Compound; Space group; System; Functional; Remark; Result; measured
orthorhombic LaInO₃; Pnma; with r2SCAN cell and atomic positions; PBE0; -; calculated direct band gap 5.03 eV; -
Li₂WO₃(TeO₃); P2₁/c; with r2SCAN cell and atomic positions; r2SCAN0; -; calculated band gap 5.92 eV; -
ZnS₂; Pa3̄; -; r2SCANh; -; calculated direct band gap 2.73 eV; -
alpha-Na₂B₄O₇; P1̄; -; HSEsol; -; "unit-cell parameter a 6.499 Å; b-axis length 8.611 Å; cell length c 10.437 Å; α 93.17 °; lattice angle β 94.54 °; γ 90.64 °"; -
MgAl₂O₄ spinel; Fd3̄m; -; rVV10; -; "G (polycrystalline average) 97.7 GPa; isotropic Young's modulus 248 GPa; isotropic transverse contraction ratio 0.271; elastic stiffness coefficient c11 256 GPa; elastic stiffness coefficient c12 143 GPa; elastic stiffness coefficient c13 143 GPa"; shear modulus 109 GPa (spinel), Young's modulus 237.9 GPa (spinel, ceramic, sintered, about 5% porosity), Poisson's ratio 0.26 (spinel, ceramic, Raytran spinel), C11 281.3 GPa (293 K, resonant sphere technique), C12 153.7 GPa (spinel, single crystal)
Cs₂ZnGe₃Te₈; P2₁2₁2₁; -; revPBE; it relaxed far from the starting structure; ΔEf -0.45 eV/atom; -
orthorhombic K₃SbS₄; -; -; r2SCAN+rVV10; the highest of several in any direction; LO phonon frequency at Γ 388 cm^-1; -
CeRu4P12; Im-3; -; MS2; -; ΔEf -0.68 eV/atom; -
stannite Cu₂ZnSnSe₄; -; -; rev-vdW-DF2; -; mean atomic volume 23.5 Å³/atom; volume 22.93 Å³/atom (diffraction)
hexagonal Mn₅Si₃; P6₃/mcm; -; MS2; -; Mn spin magnetic moment ms 3.14 Bohr magnetons; ordered moment 2.3 μB (for Mn, the largest of the sites' moments)
CoGa3; P42/mnm; -; PBE+D3; -; magnetic moment per atom 0.00 Bohr magnetons per atom; -
KInSe₂; C2/c; -; rev-vdW-DF2; -; mean atomic volume 31.9 Å³/atom; volume 31.17 Å³/atom (diffraction)
P2Se5; P21/c; on the r2SCAN+rVV10 structure; DD-RSH-CAM with spin-orbit coupling; -; calculated direct band gap 2.29 eV; -
demicheleite-(I) (BiSI); -; -; vdW-DF3-opt2; -; mean atomic volume 30.4 Å³/atom; volume 29.62 Å³/atom (diffraction)
CdMoTeO₆; P4̄2₁m; -; HSE; -; "unit-cell parameter a 5.272 Å; cell length c 9.353 Å"; a = 5.284 Å (tetragonal)
LaAuSb₂; P4/nmm; -; GGA-PBE; -; ΔEf -0.77 eV/atom; -
szomolnokite (FeSO₄·H₂O); C2/c; -; optB86b-vdW; in its own antiferromagnetic order; magnetic moment per atom 0.00 Bohr magnetons per atom; -
Zr₂InC MAX phase; -; -; HSE06+D3; -; "elastic stiffness coefficient c33 271 GPa; elastic stiffness coefficient c44 94.0 GPa; elastic stiffness coefficient c66 113 GPa"; -
B2 TiNi; Pm3̄m; -; AM05; -; "elastic stiffness coefficient c33 193 GPa; elastic stiffness coefficient c44 53.3 GPa; elastic stiffness coefficient c66 53.3 GPa"; C44 40 GPa (B2)
alpha-CaF₂; -; -; PBE+D3; -; ion-clamped dielectric constant 2.28; electronic permittivity 2.06 (fluorite, above 10^12 Hz)
CeSi; Pnma; -; r2SCAN+D3; -; mean atomic volume 23.9 Å³/atom; volume 24.42 Å³/atom (diffraction)
rocksalt AgBr; Fm3̄m; -; GGA-PBEsol; -; static relative permittivity 13.7; static permittivity 12.4 (bromirite)
epsilon-FeSi; P213; -; HSEsol; -; Debye temperature θD 684 K; Debye temperature 680 K (single crystal, from elastic constants, from measured low-temperature elastic constants)
ZrSiS; P4/nmm; -; HSE06+D3; -; Debye temperature θD 608 K; -
KTaO₃; Pm3̄m; -; r2SCAN+rVV10; -; "P-wave velocity 7.50 km/s; shear wave velocity 4.41 km/s; Debye temperature θD 620 K"; Debye temperature 594 K (cubic perovskite, from elastic constants, low-temperature limit)
La₂ZrS₅; Pnma; with r2SCAN cell and atomic positions; r2SCAN with spin-orbit coupling; -; calculated direct band gap 1.41 eV; -
PtHg₂; P4/mmm; -; vdW-DF-cx; -; mean atomic volume 22.0 Å³/atom; volume 21.33 Å³/atom (diffraction)
β-KBiSe₂; -; geometry optimized at the r²SCAN+rVV10 level; CAM-B3LYP; -; calculated direct band gap 4.43 eV; KBiSe2 (alloy, Fm-3m): band gap 0.84 eV (diffuse reflectance)
LiV₃O₈; P2₁/m; -; PBE0; -; highest zone-center phonon frequency with LO-TO splitting 1119 cm^-1; -
RbSc(SeO₃)₂; P6₃mc; with r2SCAN cell and atomic positions; G0W0@HSE06; -; calculated band gap 7.77 eV; optical gap 4.9 eV (298 K, UV-vis diffuse reflectance)
C14 NbMn₂; -; -; r2SCAN0; -; "Nb spin magnetic moment ms 0.62 Bohr magnetons; Mn spin magnetic moment ms 4.21 Bohr magnetons"; -
PtSe₂; P3̄m1; geometry optimized at the r²SCAN+rVV10 level; HISS; -; calculated band gap 0.16 eV; PtSe2 (1T, P-3m1): band gap 0.62 eV (film, bilayer, scanning tunneling spectroscopy)